Calculated properties

1. triclinic Ga11O15N (P1, triclinic): DFT-r2SCAN ΔHf -1.94 eV per atom
2. orthorhombic CaTi3O (Cmcm, orthorhombic): DFT-r2SCAN density 3.57 g/cm3, energy above the convex hull of competing phases 319 meV/atom, atomization energy per atom 4.76 eV per atom, DOS at the Fermi level 0.59 per eV per atom
3. orthorhombic ErIrSi (Pnma, orthorhombic): DFT-r2SCAN volume per atom 17.4 Å³ per atom; vs experiment: volume = 17.38 Å³/atom (diffraction)
4. α-Bi2Mo3O12, interstitial Ag atom: r2SCAN, against HSE06's band edges donor level below the CBM 0.44 eV, EA − EV 3.25 eV, depth ΔE of the deepest defect level from the closer of Ec and Ev 0.62 eV
5. tetragonal Ba3Lu2O6 (I4/mmm, tetragonal): DFT-HSE06 total magnetic moment per atom 0.00 μB/atom
6. tetragonal Mo2Co (I4/mcm, tetragonal): DFT-r2SCAN total magnetic moment per atom 0.00 μB/atom
7. cubic LiTb16P15 (Im-3m, cubic): DFT-r2SCAN density 6.73 g/cm3, energy above the convex hull of competing phases 31 meV/atom, DOS at the Fermi level 0.20 per eV per atom
8. CaCN2 (R-3m), start: r²SCAN: G0W0 from r2SCAN smallest direct quasiparticle gap from G0W0 on top of r2SCAN 6.58 eV, G₀W₀/r²SCAN gap difference Eg(direct) − Eg(fundamental) 0.68 eV
9. AgMg2InSe4 (Pmn21): r2SCAN+rVV10 ΔHf -0.97 eV per atom
10. orthorhombic VPd2 (Immm, orthorhombic): DFT-r2SCAN largest site-resolved magnetic moment 1.56 μB, saturation magnetization 0.00 T, unsigned degree of spin polarisation at EF 0.00 %, energetic preference for ferromagnetism over the lowest-lying alternative ordering -119 meV per magnetic atom
11. trigonal InSiSe3 (P-31m, trigonal): vdW-DF3-opt2 total magnetic moment per atom 0.00 μB/atom
12. face-centered cubic Hf: DFT-r2SCAN ΔHf 0.09 eV per atom
13. K4SCl2 (I41/amd), start: r²SCAN: GW (G0W0 from r2SCAN) computed Eg 4.73 eV
14. orthorhombic BiCdS2Cl (Pnma, orthorhombic): DFT-HSE06 computed smallest valence-to-conduction band separation at the same k-point 2.82 eV
15. tetragonal CaLa2S4 (I-42d, tetragonal): the study of doping limits (r2SCAN, against HSE06's band edges) upper limit of the Fermi level under n-type doping, measured down from the CBM 0.038 eV, VBM-referenced Fermi energy at the hole-doping limit 1.50 eV
16. BaSrO2 (R-3m): DFT-r2SCAN ΔHf -2.81 eV per atom
17. calcium ferrite-type NaRh2O4: DFT-r2SCAN volume per atom 10.5 Å³ per atom; vs experiment: volume = 10.51 Å³/atom (diffraction)
18. (213)-oriented scheelite-type EuMoO4 surface: r2SCAN+U+rVV10 work function Φ 4.46 eV
19. rhombohedral K2Sn2O3 (R-3m): DFT-HSE06 computed Eg 1.74 eV
20. rutile TiO2 (P42/mnm): the study of doping limits (r2SCAN, against HSE06's band edges) VBM-referenced Fermi energy at the hole-doping limit 1.24 eV, upper limit of the Fermi level under n-type doping, measured down from the CBM -0.35 eV
21. Bi24V2O41 (P222), Ru on V's site: r2SCAN, against HSE06's band edges donor level below the CBM 1.47 eV, EA − EV 1.80 eV, depth ΔE of the deepest defect level from the closer of Ec and Ev 1.32 eV, defect luminescence band maximum 0.79 eV, classical capture barrier 0.23 eV
22. monoclinic K2Ti4O9 (C2/m, monoclinic): DFT-HSE06 volume per atom 13.4 Å³ per atom
23. cubic SrTiO3 (Pm-3m, cubic): DFT-r2SCAN hole polaron level depth (ε_pol − E_VBM) 0.88 eV, STH binding energy 0.15 eV
24. cubic ordered In0.25Al0.75P (P-43m, cubic), P-site Sn: the study of a defect (r2SCAN, along one configuration coordinate) full width at half height of the defect luminescence band at 300 K 0.30 eV, Huang-Rhys factor of the defect 9.0
25. (311)-oriented cubic Ti2Ni21B6 surface (Fm-3m, cubic), spin-unpolarized: DFT-r2SCAN work function Φ 4.86 eV
26. monoclinic CoGe (C2/m): DFT-r2SCAN bulk modulus 169 GPa
27. chalcopyrite AgAlSe2 (I-42d): DFT-r2SCAN density 4.95 g/cm3, energy above the convex hull of competing phases -51 meV/atom, atomization energy per atom 3.62 eV per atom; vs experiment: density = 5.07 g/cm³ (chalcopyrite, X-ray)
28. monoclinic In2Te3 (Cc, monoclinic): r2SCAN+rVV10 ΔHf -0.42 eV per atom; vs experiment: In2Te3 (F-43m): formation enthalpy = -47.4 kcal/mol (298 K, combustion calorimetry)
29. AuIrTe4 (P2/m): r2SCAN+rVV10 ΔHf -0.24 eV per atom
30. Ag2Al13 (P-1): DFT-r2SCAN density 3.87 g/cm3, energy above the convex hull of competing phases 38 meV/atom, atomization energy per atom 3.47 eV per atom, DOS at the Fermi level 0.35 per eV per atom
31. (010)-oriented orthorhombic ordered Ba0.5Ca0.5Sn surface (Cmcm, orthorhombic): DFT-r2SCAN surface formation energy 0.54 J m⁻²
32. monoclinic Cu24Sb8Te32Cl (Cm, monoclinic), spin-unpolarized: r2SCAN+rVV10 volume per atom 27.4 Å³ per atom